Computed values

Compound & Symmetry & Case & Method & Remark & Result & expt. \\
\hline
lithium zirconium nitride & P$\bar{3}$m1, #164 & +0.8% equibiaxial strain in (0001) & PBEsol on HSE06 bands+SOC & doubtful & electron mobility perpendicular to the strained plane at 300 K 6.916 cm²/Vs & - \\
ε-hafnium(II) hydride & I4/mmm, #139 & - & DFT (PBEsol) & - & N(E) within ~0.2 eV of E$_F$ 0.165 states/eV per atom; avg. Fermi velocity v$_F$ 5.111 10⁵ m/s; arithmetic mean of the Voigt and Reuss shear moduli 36.19 GPa; modulus of elasticity (Hill average) 100.8 GPa; C$_{11}$ 261.3 GPa; C$_{12}$ 110.4 GPa & - \\
α-zirconium & - & - & DFT (PBEsol) & - & N(E) within ~0.2 eV of E$_F$ 1.013 states/eV per atom; avg. Fermi velocity v$_F$ 2.938 10⁵ m/s; arithmetic mean of the Voigt and Reuss shear moduli 31.06 GPa; modulus of elasticity (Hill average) 84.36 GPa; C$_{11}$ 143.3 GPa; C$_{12}$ 70.45 GPa & shear modulus = 34.5 GPa (hcp), Young's modulus = 98 GPa (hcp), C11 = 143.4 GPa (single crystal, ultrasonic), C12 = 72.8 GPa (hcp, single crystal, 298 K) \\
NaCl-type caesium fluoride & - & - & GW (G₀W₀@PBE) & - & calculated VBM–CBM gap 8.30 eV & band gap = 10.0 eV \\
Ag$_4$Mg$_4$Sb$_3$As & P$\bar{4}$3m, #215 & - & DFT (LDA) & - & atomic volume 21.2 A^3/atom & - \\
D022 hafnium trialuminide & - & - & vdW-DF-C09 & - & atomic volume 17.1 A^3/atom & - \\
wurtzite aluminium nitride & - & pressure: 20 GPa & MEAM (force field) & - & atomic volume 9.7 A^3/atom & AlN (P63mc) at ambient pressure: volume = 10.43 Å³/atom (diffraction) \\
TiAgIr2 & P4/mmm & on the lattice of TiAgAl2 & DFT (PBEsol) & - & resistivity ρ at 300 K 47.5 uOhm cm & - \\
ZrY$_3$B$_8$ & P6/mmm, #191 & - & DFT (PBEsol) & - & bulk modulus K 189 GPa & - \\
cubic columbium carbide & - & +0.8% equibiaxial strain in (111) & PET-OMat-S (machine-learned potential) & - & lowest zone-centre optic mode frequency (negative when imaginary) 468.5 cm⁻¹ & - \\
Ca$_3$BN$_3$ & P4/mmm, #123 & -3.6% equibiaxial strain in (001) & DFT (PBE) & - & strain energy E$_s$ 22.39 meV atom⁻¹; average in-plane stress (tensile positive) -7.118 GPa & - \\
wurtzite zinc monosulfide & P6$_3$mc, #186 & pressure: 7.5 GPa & DFT (r2SCAN) & - & electron band mass 0.21 mₑ & ZnS (P63mc) at ambient pressure: electron mass = 0.28 m_e (experimental value quoted from Madelung's 1992 compilation) \\
ZrNb$_2$CN$_2$ & P3m1, #156 & - & PET-OMat-S (machine-learned potential) & - & ΔE$_f$ -1.03 eV atom⁻¹ & - \\
breithauptite (nickel monoantimonide) & - & - & DFT (PBEsol) & - & N(E) within ~0.2 eV of E$_F$ 0.509 states/eV per atom; avg. Fermi velocity v$_F$ 6.133 10⁵ m/s; orientationally averaged unscreened plasma frequency 6.424 eV; intraband plasma frequency ω$_p$ (E ∥ ab) 6.612 eV; c-axis unscreened plasma energy 6.029 eV; mean ρ$_0$ × λ over crystal directions 9.549 10⁻¹⁶ Ω m² & - \\
AlGa$_2$As$_3$ & I$\bar{4}$m2, #119 & - & DFT (PBEsol) & without LO-TO splitting & highest Γ-point phonon frequency 373 cm⁻¹ & - \\
caesium peroxide & Immm, #71 & +1.2% equibiaxial strain in (001) & DFT (r2SCAN) & - & longest O–neighbour distance in the first coordination sphere 1.512 Å; perpendicular strain ε$_⊥$ along the (001) normal -0.585 % & - \\